Calculated properties

spinel FeCr2S4 [Fd-3m]
functional: PBE
net magnetic moment: 0.29 μB/atom
lab value: saturation moment per atom 0.2686 μB (normal spinel, single crystal, 4.2 K, SQUID magnetometry)

NiPdCoMn [Pmm2], +2% (010) biaxial strain, out-of-plane dimension fixed
functional: PBEsol
net magnetic moment: 1.56 μB/atom

NiCoMn2 [Pmmm], +2.4% (010) biaxial strain, out-of-plane dimension fixed
functional: PBE
remark: doubtful
net magnetic moment: 0.22 μB/atom

NiBaKO3 [Cmce]
functional: r2SCAN
net magnetic moment: 0.00 μB/atom

MnCdSe2 [Pm], +2% (100) biaxial strain
functional: PBEsol
net magnetic moment: 0.00 μB/atom

CoFeB [Fmmm]
functional: PBE
net magnetic moment: 1.01 μB/atom

Ni2CoFe3 [C2/m], +2% (001) biaxial strain
functional: PBE
net magnetic moment: 1.77 μB/atom

cobalt aluminum oxide spinel, uniaxial strain ε = -1.2% along [110]
functional: LDA
net magnetic moment: 0.00 μB/atom

sidorenkite (MnNa3CPO7), uniaxial strain ∥ [001]: +2%, transverse dimensions constant
functional: PBE+U
net magnetic moment: 0.38 μB/atom

ordered Ba0.5Sr0.5RuO3 [Imm2]
functional: revPBE
net magnetic moment: 0.37 μB/atom

VMoS4 [P-6m2], +1% (0001) biaxial strain
functional: LDA (VWN)
net magnetic moment: 0.00 μB/atom

PdCo3Fe4 [P4/mmm]
functional: PBE
net magnetic moment: 2.13 μB/atom